Computed values

GLLB-SC run on Ga3AlN4 in P3m1, #156 finished: electron effective mass m* = 0.24 m0
PBE run on Mn3Co3AsSbP in P-6, #174, at a pressure of 7.5 GPa finished: density of states at the Fermi energy = 0.525 states/eV per atom, spin polarization ratio near the Fermi energy = -63.24 %, largest atomic spin magnetic moment = 2.782 μ_B
PBE run on Ge2SiC in P3m1 finished: average DOS within approximately ±0.2 eV of the Fermi level = 0.285 states/eV per atom
PBE run on Hf2Ta3C5 in C2/m, #12, ε_[010] = -2%, uniaxial finished: distance from Hf to its farthest first-shell neighbor = 2.312 Å, mean transverse normal strain = 0.308 %
LDA run on Hf2W2NbN5 in Cm, #8 finished: formation energy = -1.54 eV/atom
LDA run on InB2As3 in P-6m2, #187 finished: average DOS within approximately ±0.4 eV of the Fermi level = 0.301 states/eV per atom
PBEsol run on TaNbN2 in C2/m, #12, biaxially strained by +3% in the (001) plane finished: cell parameter a = 12.55 Å, unit cell dimension b = 3.038 Å, lattice parameter c = 5.064 Å, density ρ = 11.54 g/cc, average nearest-neighbor distance = 2.177 Å, minimum distance from N to its nearest neighbors = 2.154 Å
PBE run on LaNbO4 in P-4m2, #115 finished: atomic volume = 12.8 Å^3/atom [expt.: LaNbO4 (C2/c): volume 13.85 Å³/atom (diffraction)]
LDA run on ScAlTe2H2 in Pmm2, #25 finished: formation energy = -0.50 eV/atom
revTPSS run on NbV2In in Ama2, +0.75% biaxial strain in the (001) plane finished: average DOS within approximately ±0.2 eV of the Fermi level = 1.317 states/eV per atom
PBE run on CuSiSb2 in P4/mmm finished: atomic volume = 20.9 Å^3/atom
AM05 run on hexagonal-diamond Ge in P63/mmc, #194, at a pressure of 4.5 GPa finished: calculated band-gap energy = 0.00 eV
r²SCAN run on Li2Ag3 in I4/mmm, #139, biaxially strained by +0.8% in the (001) plane (remark: doubtful: the k-mesh, or the interpolation on it, may be too coarse) finished: average DOS within approximately ±0.2 eV of the Fermi level = 0.266 states/eV per atom
PBEsol run on PbGa2Te4 in I-4m2, #119 finished: atomic volume = 30.8 Å^3/atom
HSE06@PBE run on Na2BaMgP2O8 in P-3, #147, biaxially strained by -0.75% in the (0001) plane finished: calculated direct band gap = 7.130 eV
HSEsol run on Pb2O3 in P21/c, #14, [100] axis strained by +3.6%, remaining dimensions unchanged finished: calculated direct band gap = 2.057 eV